Simulation summary

We ran r²SCAN+U shifted to the HSE06 gap on K2 Ni1 O6 Te1 (#146) and found that its ordinary-ray index of refraction at a wavelength of 589 nm is 2.31 and its refractive index n<sub>c</sub> at 589 nm is 2.02.
When Rb2TlFeO4 (I-4) is calculated with r²SCAN+U shifted to the HSE06 gap, the calculated absorption onset relative to the band gap is 0.09 eV, the direct-transition absorption onset at α = 10 × 10⁴ cm⁻¹ is 3.12 eV, the 589 nm absorption coefficient due to k-conserving transitions is 0.00 per μm and the ideal solar cell efficiency η (thickness L = 0.5 μm, direct absorption) is 7.9 %.
When Y2CoRu3Si4 (P-4m2) is calculated with r2SCAN, the Y-site V<sub>zz</sub> is -7.48 ×10²¹ V/m², the η<sub>Q</sub>(Y) is 0.08, the Co-site V<sub>zz</sub> is -3.14 ×10²¹ V/m², the η<sub>Q</sub>(Co) is 0.00, the Co NQCC (absolute value) is 31.9 MHz and the max. NQR freq. (Co) is 6.84 MHz.
We ran r2SCAN on ordered YTe<sub>0.25</sub>Se<sub>0.25</sub>S<sub>0.5</sub> (#10) and found that its ratio of absorption cross-section to particle volume for a small sphere suspended in water at wavelengths of 400 to 700 nm is 36 μm²/μm³ and its ratio of absorption cross-section to particle volume for a small sphere suspended in water at wavelengths of 700 to 1350 nm is 7.1 μm²/μm³.
When ordered Zr<sub>0.5</sub>Ti<sub>0.5</sub>Br<sub>2</sub> (#8) is calculated with r²SCAN+U+rVV10, the formation energy is -1.40 eV per atom.
We ran r2SCAN on Ga4 La1 Rh2 Sr1 (#38) and found that its Sr-site V<sub>zz</sub> is -6.50 ×10²¹ V/m², its η<sub>Q</sub>(Sr) is 1, its Sr NQCC (absolute value) is 47.9 MHz, its max. NQR freq. (Sr) is 7.30 MHz, its La-site V<sub>zz</sub> is 9.39 ×10²¹ V/m² and its η<sub>Q</sub>(La) is 0.46.
When Ce1 Ni1 P2 (#119) is calculated with r2SCAN, the ratio of absorption cross-section to particle volume for a small sphere suspended in water at wavelengths of 400 to 700 nm is 15 μm²/μm³ and the ratio of absorption cross-section to particle volume for a small sphere suspended in water at wavelengths of 700 to 1350 nm is 3.8 μm²/μm³.
When ordered Ge<sub>0.5</sub>Si<sub>0.5</sub> (#4) is calculated with r2SCAN, the electron band mass is 0.29 m_0.
We ran r²SCAN+rVV10 on Cl7 Na3 Tc1 (#8) and found that its energy above the convex hull is 79 meV atom⁻¹, its E<sub>coh</sub> is 3.35 eV per atom and its mass density is 2.30 g/cm^3.
We ran r2SCAN on YAu4Zn (C2/m) and found that its interband contribution to ε<sub>2</sub> at 3 eV is 8.6 and its interband contribution to ε<sub>2</sub> at 5 eV is 6.9.
We ran r2SCAN on Pd3PtSe4 (P42/m) and found that its worst-axis ρ<sub>0λ</sub> is 698 ×10⁻¹⁶ Ω m².
We ran r2SCAN on Ag1 F5 Si1 (#15) and found that its formation energy is -2.77 eV per atom.
When Ag1 Mg1 Pt1 Sr1 (#160) is calculated with r2SCAN, the reflectivity at 450 nm is 42 %, the reflectivity at 550 nm is 58 %, the reflectivity at 633 nm is 61 % and the reflectivity at 650 nm is 62 %.
We ran r2SCAN on Na1 P2 Pd4 (#65) and found that its mean atomic volume is 15.7 Å³/atom.
We ran r2SCAN on Ag5 Au5 Cu2 (#12) and found that its ratio of absorption cross-section to particle volume for a small sphere suspended in water at wavelengths of 400 to 700 nm is 36 μm²/μm³ and its ratio of absorption cross-section to particle volume for a small sphere suspended in water at wavelengths of 700 to 1350 nm is 0.85 μm²/μm³.
When Ag1 Pt5 Sc4 (#123) is calculated with r2SCAN, the first-neighbor distance r(Sc–Pt) is 2.74 Å and the first-neighbor distance r(Sc–Ag) is 2.81 Å.
We ran r²SCAN shifted to the HSE06 gap on Ba5 N6 Si2 (#15) and found that its n<sub>∞</sub> is 2.37, its high-frequency dielectric constant ε<sub>∞</sub> is 5.60, its index of refraction at 589 nm is 2.57, its long-wavelength birefringence is 0.040, its birefringence at a wavelength of 589 nm is 0.062 and its direct-transition absorption onset at α = 1 × 10⁴ cm⁻¹ is 2.48 eV.
We ran r²SCAN+rVV10 on Br6 Hf1 Li1 Na1 (#163) and found that its m*<sub>DOS</sub> (electrons) is 10 m_0, its N<sub>C</sub> (300 K) is 8.2e+20 cm^-3, its energy offset of the second conduction band from the first is 0.00 eV, its m<sub>h</sub>* is 2.7 m_0, its m<sub>h</sub>* (DOS) is 6.6 m_0 and its effective valence band density of states (300 K) is 4.3e+20 cm^-3.
When Cu2 In2 Sn1 (#15) is calculated with r2SCAN, the nearest-neighbour spacing d(Cu–Cu) is 2.54 Å, the first-neighbor distance r(Cu–In) is 2.62 Å and the first-neighbor distance r(Cu–Sn) is 2.68 Å.
When K2BiHgO4 (C2) is calculated with r2SCAN, the electron mass 3° off the ab-plane normal is 0.67 m_0, the b-axis electron effective mass is 1.5 m_0 and the electron mass 3° off the a-axis is 2.2 m_0.
We ran r²SCAN+U on Ba1 Co4 O7 Yb1 (#33) and found that its mean atomic volume is 13.4 Å³/atom. Experiment gives it a volume of 13.34 Å³/atom (diffraction).
We ran r²SCAN shifted to the HSE06 gap on Au2 P4 Sr1 (#70) and found that its n<sub>∞</sub> is 3.40, its high-frequency dielectric constant ε<sub>∞</sub> is 11.6, its index of refraction at 589 nm is 4.27, its long-wavelength birefringence is 0.529, its birefringence at a wavelength of 589 nm is 1.038 and its direct-transition absorption onset at α = 1 × 10⁴ cm⁻¹ is 1.27 eV.
We ran r2SCAN on BaSrGa2 (Amm2) and found that its Ba-site V<sub>zz</sub> is 4.32 ×10²¹ V/m², its η<sub>Q</sub>(Ba) is 0.48, its Ba NQCC (absolute value) is 24.7 MHz, its max. NQR freq. (Ba) is 12.8 MHz, its Sr-site V<sub>zz</sub> is 2.38 ×10²¹ V/m² and its η<sub>Q</sub>(Sr) is 0.14.
We ran r2SCAN on La3PtAl3Ge2 (P-62m) and found that its La-site V<sub>zz</sub> is 3.92 ×10²¹ V/m², its η<sub>Q</sub>(La) is 0.58, its La NQCC (absolute value) is 19.5 MHz, its max. NQR freq. (La) is 4.04 MHz, its Al-site V<sub>zz</sub> is -1.88 ×10²¹ V/m² and its η<sub>Q</sub>(Al) is 0.13.